DFT results

F$_{6}$GeLiTl [F-43m, cubic] / PET-MAD-S 1.6 (machine-learned potential) / Hill-averaged shear modulus G$_{H}$: 6.32 GPa / Young's modulus E in the Hill approximation: 17.92 GPa / elastic constant C$_{11}$: 36.01 GPa / elastic constant C$_{12}$: 35.62 GPa / elastic constant C$_{44}$: 20.15 GPa / polycrystalline Poisson's ratio ν (Hill average): 0.416
Ba$_{3}$CaO$_{8}$Sn$_{2}$ [P-3m1, trigonal] / DFT (r2SCAN) / mean atomic volume: 17.8 Å³ per atom
potassium manganese chloride [Pm-3m, cubic], -1% biaxial strain in the (111) plane / GW (G0W0@HSE06) / calculated electronic band gap: 6.68 eV
HfTaCoSi2 [I-4m2] / DFT-PBEsol / DOS near E$_{F}$ (about ±0.2 eV): 0.687 states/eV per atom / spin polarisation of the electronic states near the Fermi level: -5.74 % / highest spin moment of any atom: 1.011 μ_B
PtAg3Cu4 [Pmm2], +1.5% biaxial strain in the (100) plane, other dimensions held / DFT (r2SCAN) / avg. NN distance r$_{NN}$: 2.646 Å / minimum first-shell distance around Pt: 2.622 Å / longest Pt–neighbour distance in the first coordination sphere: 2.886 Å
Co$_{4}$NbTi$_{3}$ [R-3m, rhombohedral] / PBEsol+SOC / DOS near E$_{F}$ (about ±0.2 eV): 0.998 states/eV per atom / highest spin moment of any atom: 0.330 μ_B / maximum on-site orbital magnetic moment (absolute value): 0.013 μ_B
NiPt [Pmma, orthorhombic], at 3 GPa / DFT (r2SCAN) / mean atomic volume: 13.0 Å³ per atom
beryllium nitride [P6$_{3}$/mmc, hexagonal], +3% biaxial strain in the (0001) plane, other dimensions held / rMS-RPBEl / calculated electronic band gap: 3.64 eV; vs experimental value: Be3N2 (Ia-3): band gap = 3.8 eV (film, ellipsometry)
AgI$_{6}$MnSnTl [R3, rhombohedral] / DFT (LDA) / mean atomic volume: 33.0 Å³ per atom
TaTi$_{2}$ [P6$_{3}$/mmc, hexagonal] / hybrid DFT (HSE06) / DOS near E$_{F}$ (about ±0.4 eV): 0.918 states/eV per atom
La2Cu3ZnSn4 [P-4m2], +1.5% biaxial strain in the (001) plane / DFT-PBEsol / DOS near E$_{F}$ (about ±0.2 eV): 0.269 states/eV per atom / E$_{strained}$ − E$_{unstrained}$: 3.236 meV per atom / half-trace of the in-plane stress tensor (compression negative): 1.622 GPa
GaO$_{3}$Sc [Cmcm, orthorhombic] / SevenNet-0 (machine-learned potential) (remark: without LO-TO splitting) / top zone-centre optical mode: 629 cm-1
HLaO [F-43m, cubic] / DFT (r2SCAN) / formation energy: -2.45 eV per atom
Al$_{7}$Ir$_{4}$NiRh$_{2}$ [C2/m, monoclinic] / r2SCAN+rVV10 (remark: doubtful: it includes the strain energy of another functional's geometry) / formation energy: -0.99 eV per atom
GaGe$_{4}$In$_{3}$O$_{14}$ [R-3m, rhombohedral] / MS-PBEl (remark: doubtful: it includes the strain energy of another functional's geometry) / formation energy: -1.53 eV per atom
CoFe$_{3}$ [Immm, orthorhombic], +1.5% biaxial strain in the (010) plane / DFT-PBEsol / DOS near E$_{F}$ (about ±0.2 eV): 0.512 states/eV per atom / mean Fermi velocity ⟨v$_{F}$⟩: 4.451 10⁵ m/s / spin polarisation of the electronic states near the Fermi level: -15.41 % / highest spin moment of any atom: 2.653 μ_B / E$_{strained}$ − E$_{unstrained}$: 5.965 meV per atom / half-trace of the in-plane stress tensor (compression negative): 5.558 GPa
Au$_{2}$PdY$_{4}$Zn [R-3m, rhombohedral] / optB86b-vdW (remark: doubtful: it includes the strain energy of another functional's geometry) / formation energy: -0.78 eV per atom
As$_{4}$S$_{3}$Te$_{3}$ [Cm, monoclinic], +2.4% biaxial strain in the (001) plane / rev-vdW-DF2 / direction-averaged hole mass m$_{h}$ (harmonic mean): 0.834 m_e / E$_{strained}$ − E$_{unstrained}$: 5.578 meV per atom / half-trace of the in-plane stress tensor (compression negative): 1.442 GPa
Pd$_{2}$Ta [Immm, orthorhombic] / DFT-PBEsol / bulk modulus: 233 GPa
CrMnSb2O8 [Cmmm], +1.5% shear strain between [010] and [100] / DFT (r2SCAN) / net magnetization: 0.58 μB per atom
AlIn$_{3}$N$_{3}$P [P3m1, trigonal] / DFT (r2SCAN) / mean atomic volume: 16.4 Å³ per atom
O$_{8}$P$_{2}$SrTi [P-3m1, trigonal] / DFT (r2SCAN) / mean atomic volume: 13.0 Å³ per atom; vs experimental value: O8P2SrTi (C2/c): volume = 12.90 Å³/atom (293 K, diffraction)
CdGa$_{2}$Hf [P4/mmm, tetragonal] / HSEsol / DOS near E$_{F}$ (about ±0.2 eV): 0.268 states/eV per atom / mean Fermi velocity ⟨v$_{F}$⟩: 9.151 10⁵ m/s
Al$_{2}$GeN$_{4}$Zn [Pm, monoclinic] / HSE06@PBE / calculated direct gap E$_{g}$,dir: 3.058 eV